- Tc2NbGe [Fm-3m, #225], (110) slab: r2SCAN surface energy per unit area 2.27 J/m^2
- AgSi2BP4 [I-42m, #121]: r2SCAN net spin moment 0.00 μ_B/atom
- HgTi5B8 [P-6m2, #187]: PBEsol bulk resistivity at room temperature 10.8 μΩ-cm
- ordered Mg0.5Zn0.5O [Pmc2_1, #26]: HSE06 calculated direct gap Eg^dir 3.84 eV, density 4.26 g/cm3, signed distance to the hull of all other phases (positive above) 40 meV atom⁻¹; vs observed: Mg0.5Zn0.5O (alloy, P63mc): band gap = 4.5 eV (film)
- MgCaBaTe3 [Pnma, #62]: r2SCAN G 16 GPa, elastic modulus (E) 41 GPa
- AuKS [Cmcm, #63]: r2SCAN+rVV10 ΔEf -0.77 eV atom⁻¹
- ThSi2-type YSi2 [I4_1/amd, #141]: PBEsol net spin moment 0.00 μ_B/atom
- CuPd2Li3H9 [P4/mmm, #123]: r2SCAN ΔEf -0.23 eV atom⁻¹
- ordered Hg0.5Zn0.5Te [P-4m2, #115]: r2SCAN net spin moment 0.00 μ_B/atom
- ZnHgGeTe4 [I-4, #82]: r2SCAN+rVV10 ΔEf -0.20 eV atom⁻¹
- Ga2ZnMgBaN4 [P2/m, #10]: LDA G 80 GPa, elastic modulus (E) 202 GPa
- LiSb3O8 [P2_1/c, #14], (010) slab: r2SCAN surface energy per unit area 1.48 J/m^2